compound  space group  method  volume [Å³/atom]  lab value
SrCuSi  P-6m2  AM05  22  -
rubidium hydride  R3m, #160  GGA-PBEsol  26  RbH (Fm-3m): volume 27.35 Å³/atom (298 K, diffraction)